DFT-HSE06 predicts that gamma-tristrontium tungstate has a computed direct band gap of 4.67 eV, a ρ_calc of 6.29 g cm⁻³ and an E_compound − E_competing phases of -34 meV per atom. DFT-r2SCAN gives AuMgY in P-62m a cell volume per atom of 22.6 Å3/atom. r²SCAN+rVV10 gives BiSc2Se in P-6m2 a formation energy per atom of -1.30 eV per atom. r²SCAN+rVV10 predicts that CuC2O2N4H in P212121 has a cell volume per atom of 11.5 Å3/atom. Experimentally, it has a volume of 12.08 Å³/atom (296 K, diffraction).